Formula  Space group  System  Theory  Remark  Cell volume per atom [Å3/atom]  measured
ordered Si0.5Sn0.25Ge0.25  No. 157  (0001) plane strained biaxially by -3%  DFT-PBEsol  -  22.8  -
AlAsB2Sb2  No. 156  -  PET-OMat-S (machine-learned potential)  -  20.2  -
rhombohedral antimony  No. 166  -  PET-MAD-S 1.6 (machine-learned potential)  -  31.7  volume 30.20 Å³/atom (diffraction)
ordered Hf0.25Zr0.75O2  No. 121  uniaxial strain ∥ [001]: +1.5%  SevenNet-0+D3(BJ) (machine-learned potential)  -  11.5  -
Pb3N2P2  Pm  -  MACE-MPA-0 (machine-learned potential)  doubtful: it relaxed to a cell whose proportions differ from the given one's by over 8%  23.1  -
B2 cobalt aluminide  No. 221  pressure: 3 GPa  PET-OMAD-S (machine-learned potential)  -  11.1  -
Ag11CuSn4  No. 25  (001) plane strained biaxially by +1.2%  PET-MAD-S 1.6 (machine-learned potential)  -  18.6  -
ordered Ba0.5Sr0.5TiO3  No. 123  (110) plane strained biaxially by -1%  rigid-ion Morse (force field)  -  12.3  -
BiNbTe4  No. 187  -  PBE+D3(BJ)  -  27.8  -
η-AuSn4  No. 68  -  PET-OMAD-S (machine-learned potential)  -  24.8  AuSn4 (Aea2): volume 24.84 Å³/atom (diffraction)
Mg2ZrTiO6  I4/m  -  r2SCAN+rVV10  -  11.3  -
Cd5ZnP2BiAs  Amm2  -1.5% biaxial strain in the (001) plane  DFT-PBEsol  -  23.9  -
rutile VO2  P42/mnm  -  DFT-PBEsol  -  9.6  volume 9.77 Å³/atom (diffraction)
PtS4V  No. 10  -  PBE+D3(BJ)  -  17.4  -
FeB-type zirconium monosilicide  -  -  PET-OMAD-S (machine-learned potential)  -  17.3  volume 17.41 Å³/atom (diffraction)
O6PbSr2Zr  No. 123  -  DFT-PBE  -  15.1  -